First-principles data

delafossite LaCuO2 (space group R-3m)
functional: rev-vdW-DF2
computed lowest direct bandgap: 2.53 eV

H3O6RbSe2 (space group P2_12_12_1), structure relaxed at the r²SCAN level
functional: HISS
computed lowest direct bandgap: 6.40 eV
measured: optical gap 4.84 eV (single crystal, 293 K, optical absorption edge)

Cs2Hg3I8 (space group Cm)
functional: B3LYP
remark: it relaxed far from the starting structure
computed lowest direct bandgap: 3.10 eV

half-Heusler CoSbZr (space group F-43m)
functional: r2SCAN0
computed lowest direct bandgap: 3.41 eV

K3GdF6 (space group P21/c)
functional: revPBE
computed lowest direct bandgap: 5.20 eV

KSi2P3 (space group C2/c), on the r2SCAN structure
functional: G₀W₀@PBE
computed lowest direct bandgap: 1.94 eV

zirconium nickel tin half-Heusler, structure relaxed at the r²SCAN level
functional: PBE0
computed lowest direct bandgap: 1.85 eV
measured: smallest direct gap 1.0 eV (half-Heusler, single crystal, optical reflectivity with Kramers-Kronig analysis)

γ-copper(I) iodide (space group F-43m)
functional: optB88-vdW
computed lowest direct bandgap: 1.09 eV
measured: band gap 3.12 eV (γ, zincblende, 0 K, direct)

AsS4Tl3 (space group Pnma), structure relaxed with r2SCAN+rVV10
functional: GLLB-SC
computed lowest direct bandgap: 2.57 eV
measured: band gap 1.8 eV

chalcopyrite AgAlS2 (space group I-42d)
functional: HSEsol
computed lowest direct bandgap: 3.08 eV
measured: band gap 3.19 eV (single crystal, 300 K, thermoreflectance)

Cs2Hg3S4 (space group Ibam), structure relaxed with r2SCAN+rVV10
functional: G₀W₀@r2SCAN, plus r2SCAN's shift by spin-orbit coupling
computed lowest direct bandgap: 3.28 eV
measured: band gap 2.81 eV (direct)

pyrite-type manganese ditelluride (space group Pa-3)
functional: HSE06+D3
remark: D3 may have made this false
computed lowest direct bandgap: 0.57 eV